First-principles data

When cubic rubidium sulphide (-3% isotropic strain within the (001) plane) is calculated with GGA-PBEsol, the mean atomic volume is 36.1 A^3/atom. Experimentally, unstrained Rb2S (Fm-3m) has a volume of 37.31 Å³/atom (diffraction).
When rutile hafnium dioxide (uniaxially strained by +2.4% along [100]) is calculated with GGA-PBEsol (remark: doubtful), the static ε_r is 26.6. As measured, HfO2 (phase not stated) has a static permittivity of 25 (gate dielectric).
We ran r²SCAN on anatase-type stannic oxide and found that its computed band-gap energy is 2.29 eV. When SnO2 (phase not stated) is measured, the band gap is 3.6 eV (macroscopic bulk).
We ran MACE-MPA-0 (machine-learned potential) on LiNbO3-type FeInO3 (R3c, no. 161) (remark: not the ground state) and found that its mean atomic volume is 11.9 A^3/atom. Measurements on FeInO3 (P63/mmc) find a volume of 11.67 Å³/atom (296 K, diffraction).
We ran GGA-PBEsol on Cs2TiF6 (P-3m1) (-0.75% biaxial strain in the (0001) plane) and found that its lowest zone-center optical phonon frequency (negative if imaginary) is 51.97 cm^-1, its average high-frequency dielectric constant is 2.494, its polarization-averaged long-wavelength refractive index is 1.579 and its extraordinary minus ordinary refractive index is -0.032.
We ran GGA-PBEsol on ZnMgO2 (P-3m1, no. 164) and found that its lattice constant a is 3.001 angstrom, its c-axis length is 14.69 angstrom, its crystallographic density D_x is 5.291 g cm⁻³ and its mean NN distance is 2.116 angstrom.
We ran SevenNet-0 (machine-learned potential) on Hf2LaNaO6 (P4/mmm, no. 123) and found that its polycrystalline shear modulus in the Voigt-Reuss-Hill approximation is 79.40 GPa, its VRH Young's modulus is 206.2 GPa, its elastic stiffness c11 is 310.1 GPa, its elastic stiffness c12 is 75.20 GPa, its elastic stiffness c13 is 109.0 GPa and its elastic stiffness c33 is 335.7 GPa.
We ran PBE0+D3(BJ)-ATM on NaLuSSe (I4_1md, no. 109) (uniaxially strained by +1.5% along [110]) and found that its computed band-gap energy is 3.58 eV.
We ran PBE+rVV10L on an isolated sheet of GaSbTe3 and found that its conduction band minimum below the vacuum level is 4.69 eV.
When V3Sr2KO10 (P4/mmm, no. 123) is calculated with r²SCAN, the highest spin magnetic moment among all atomic sites is 0.000 Bohr magnetons.
When barium iron tantalate (P4/mmm, no. 123) is calculated with PET-OMat-S (machine-learned potential), the mean atomic volume is 13.9 A^3/atom.
When BiAl2As (P-4m2, no. 115) is calculated with LDA, the mean atomic volume is 26.8 A^3/atom.
We ran SevenNet-l3i5 (machine-learned potential) on ZrTiPb2O6 (P4/mmm, no. 123) and found that its bulk modulus is 163 GPa. Measurements on PbZr0.5Ti0.5O3 (alloy) find a bulk modulus of 76 GPa (ceramic, sample possibly porous).
When Co8SiGe3 (P-6m2, no. 187) (at 2.5 GPa) is calculated with r²SCAN, the N(E) within ~0.4 eV of E_F is 0.965 states/eV per atom.
When WNbS3Te (Pm, no. 6) (+1% biaxial strain parallel to (001), zero out-of-plane strain) is calculated with PBE+D3(BJ), the mean NN distance is 2.476 angstrom, the distance from niobium to the closest atom in its first coordination shell is 2.423 angstrom and the longest Nb bond length in the first coordination shell is 2.499 angstrom.
We ran GGA-PBEsol on Hf2MoSi6 (I4/mmm) (on the lattice of W2MoSi6) and found that its N(E) within ~0.2 eV of E_F is 0.511 states/eV per atom.
When GeSc2Se2Te2 (Imm2, no. 44) (at 1 GPa) is calculated with GGA-PBEsol, the computed band-gap energy is 0.18 eV.
When AlBP2 (P3m1) is calculated with LDA (remark: doubtful: it includes the strain energy of another functional's geometry), the formation energy per atom is 0.01 eV per atom.
We ran HSE on CaMgZn4As4 (P2/m) (-2.4% biaxial strain in the (001) plane) and found that its computed band-gap energy is 0.48 eV.
We ran PBE+D3(BJ) on Sc3SbTe6 (R3m) and found that its formation energy per atom is -0.91 eV per atom.
We ran MACE-MPA-0 (machine-learned potential) on palladium monoselenide (P4_2/m, no. 84) (uniaxially strained by +1% along [100]) and found that its strain energy E_s is 0.383 meV/atom and its uniaxial stress (+ tensile, − compressive) is 0.590 GPa.
We ran GGA-PBE on RbCsO (F-43m, no. 216) (-0.5% isotropic strain within the (001) plane) and found that its mean atomic volume is 29.3 A^3/atom.
We ran optB88-vdW on NbTaC2 (P4/mmm, no. 123) and found that its elastic stiffness c13 is 142.0 GPa, its elastic stiffness c33 is 653.8 GPa, its elastic stiffness c44 is 167.9 GPa, its Hill-averaged Poisson ratio is 0.235, its aggregate compressional wave velocity V_P is 7.270 km/s and its transverse wave speed c_T in a polycrystalline solid is 4.280 km/s.
When SnCuAg (I4/mmm, no. 139) (uniaxially strained by -1% along [110]) is calculated with r²SCAN, the mean atomic volume is 18.3 A^3/atom.